DFT results

the magnesium cadmium selenide MgCdSe2 (R3m) (keeping the MgZnSe2 lattice) was studied in PBE, where its softest optical mode frequency at q = 0 (negative if unstable) equals 24.98 cm⁻¹. Within LAK, CaSr2NSb (P4/mmm) is found to have a volume per atom of 27.0 Å³ per atom. the strontium palladium silicide SrPd2Si2 (I4/mmm) was studied in LDA, where its volume per atom equals 17.7 Å³ per atom. Within r²SCAN, NbMo2 (I4/mmm) is found to have a bulk resistivity × MFP, directional mean of 8.579 10⁻¹⁶ Ω m², a basal-plane ρλ of 8.054 10⁻¹⁶ Ω m², an out-of-plane (c-axis) ρλ product of 9.863 10⁻¹⁶ Ω m², a Hill-averaged Poisson ratio of 0.314, a vL (polycrystal) of 6.247 km s⁻¹ and a shear sound speed (polycrystalline) of 3.256 km s⁻¹. AlB2N3 (Cmc2_1) was studied in PBEsol, where its mean bond length at the B site for 4-fold coordination equals 1.587 Å. Sc4S3N (Pm-3m) was studied in PBEsol, where its volume per atom equals 15.7 Å³ per atom. Within PET-MAD-S 1.6 (machine-learned potential), InBPSb (P3m1) (remark: without LO-TO splitting) is found to have a highest Γ-point phonon frequency of 664 cm⁻¹. ZrVB2 (P4/mmm) was studied in SevenNet-l3i5 (machine-learned potential), where its G_VRH equals 104.3 GPa, its Young's modulus E in the Hill approximation equals 257.2 GPa, its stiffness matrix element C11 equals 320.7 GPa, its stiffness matrix element C12 equals 185.3 GPa, its stiffness matrix element C13 equals 3.48 GPa and its stiffness matrix element C33 equals 423.5 GPa. As measured, SiO2 (P42/mnm) has an optical gap of 8.75 eV (single crystal, 290 K, optical absorption threshold). Within GW (G₀W₀@PBE), stishovite (SiO2) (P4_2/mnm) is found to have a calculated band gap Eg of 7.94 eV. the cadmium mercury selenide CdHgSe2 (R3m) was studied in HSE06, where its calculated band gap Eg equals 0.25 eV. Measurements on unstrained TiN (face-centred cubic, Fm-3m) find a resistivity of 21.7 μΩ cm. the titanium nitride TiN (Fm-3m) (keeping the TiC lattice) was studied in PBEsol, where its resistivity ρ at 300 K equals 20.3 μΩ cm. Within r²SCAN, Zr4CN3 (P4/mmm) is found to have a density of states within about 0.2 eV of the Fermi energy of 0.309 states/eV per atom.